Computed values

formula & symmetry & case & functional & remark & ω$_{max}$(Γ) [cm⁻¹] & measured \\
\hline
anti-CdI2-type Ti2O & P-3m1 & +3% shear strain between [11-20] and [1-100] & GFN1-xTB (tight binding) & without LO-TO splitting & 345 & - \\
VRh & P2/m & +2% biaxial strain in the (001) plane & r2SCAN & without LO-TO splitting & 292 & - \\
TiGaB & P-6m2, #187 & +0.5% (0001) biaxial strain & HSE06 & without LO-TO splitting & 631 & - \\
LaNiZnGa & R3m, #160 & - & PBEsol & without LO-TO splitting & 226 & - \\
Ti$_2$GaN & R3m, #160 & - & HSE06 & without LO-TO splitting & 612 & - \\
Au$_3$Cu$_2$In & P-6m2, #187 & - & PBEsol & without LO-TO splitting & 217 & - \\
AgZn$_2$GaSe$_4$ & I-42m, #121 & under uniaxial strain of +2.4% in the [110] direction, other dimensions fixed & Hartree-Fock & without LO-TO splitting & 245 & - \\
NiAs-type BaO & P6$_3$/mmc, #194 & uniaxial strain ε = +1.2% along [1-100] & PET-OMat-S (machine-learned potential) & without LO-TO splitting & 408 & unstrained BaO (Fm-3m): highest zone-centre phonon = 146 cm⁻¹ (infrared TO mode) \\
Pd$_3$Ge & Pm-3m, #221 & constrained to the Pd$_3$Sn lattice & HSE06 & without LO-TO splitting & 185 & - \\
MgHgSe2 & P-4m2 & +2.4% biaxial strain in the (001) plane & PET-OMat-S (machine-learned potential) & without LO-TO splitting & 261 & - \\
HgMg$_2$SSe$_2$ & P3m1, #156 & - & PBEsol & without LO-TO splitting & 335 & - \\
ordered Ga$_{2.5}$Al$_{0.5}$N$_2$As & P3m1, #156 & - & PET-MAD-S 1.6 (machine-learned potential) & without LO-TO splitting & 654 & - \\
ordered In$_{0.75}$Al$_{0.25}$As$_{0.75}$Sb$_{0.25}$ & Pmm2, #25 & external pressure of 1.5 GPa & PBEsol & without LO-TO splitting & 341 & - \\
ordered HgS$_{0.75}$Te$_{0.25}$ & Cm, #8 & - & PET-OMat-S (machine-learned potential) & without LO-TO splitting & 245 & - \\
NbPt$_2$ & Immm, #71 & uniaxial strain ε = +2% along [010] & CHGNet 0.3.0 (machine-learned potential) & without LO-TO splitting & 110 & - \\
TaW$_2$B$_6$ & R-3m, #166 & uniaxial strain ε = -1.5% along [11-20] & HISS & without LO-TO splitting & 964 & - \\
ZrNH & F-43m, #216 & - & B1WC & without LO-TO splitting & 1176 & - \\
CaReF$_6$ & R-3, #148 & - & HSE06 & without LO-TO splitting & 666 & - \\
AgNi$_2$Ga & P4/mmm, #123 & - & HSE06 & without LO-TO splitting & 250 & - \\
MoNi$_2$Al & P4/mmm, #123 & [110]–[001] shear strain: +4.5% & PET-OMat-S (machine-learned potential) & without LO-TO splitting & 336 & - \\
Cd$_6$S$_5$Se & P31m, #157 & - & r2SCAN+D3(BJ) & without LO-TO splitting & 296 & - \\
Ag$_3$BiS$_4$ & I-42m, #121 & - & PBEsol & without LO-TO splitting & 261 & - \\
Ti$_2$W$_2$C$_3$ & Imm2, #44 & - & PET-OMat-S (machine-learned potential) & without LO-TO splitting & 730 & - \\
VSi & Pnma, #62 & - & PET-OMAD-S (machine-learned potential) & without LO-TO splitting & 481 & - \\
CaPb$_2$SnTe$_4$ & P2/m, #10 & under uniaxial strain of +2.4% in the [001] direction, other dimensions fixed & PBEsol & without LO-TO splitting & 167 & - \\
ordered Cs$_{0.5}$Rb$_{0.5}$Cl & P4/mmm, #123 & - & PBEsol & without LO-TO splitting & 151 & - \\
tetragonal KN$_3$ & - & - & r2SCAN & without LO-TO splitting & 2108 & highest zone-centre phonon = 2030 cm⁻¹ (powder, IR spectroscopy) \\
IrGa & P6$_3$/mmc, #194 & - & HSE06 & without LO-TO splitting & 331 & - \\
RbSnH & P2$_1$/m, #11 & constrained to the KSnH lattice & PBEsol+SOC & without LO-TO splitting & 1504 & - \\
LuScIn & P4/nmm, #129 & - & PET-OMAD-S (machine-learned potential) & without LO-TO splitting & 221 & - \\
Sc$_5$Nb$_2$O$_{12}$ & C2/m, #12 & - & MACE-MPA-0 (machine-learned potential) & without LO-TO splitting & 707 & - \\
HgZn$_8$ & I4/mmm, #139 & - & MACE-MPA-0 (machine-learned potential) & without LO-TO splitting & 139 & - \\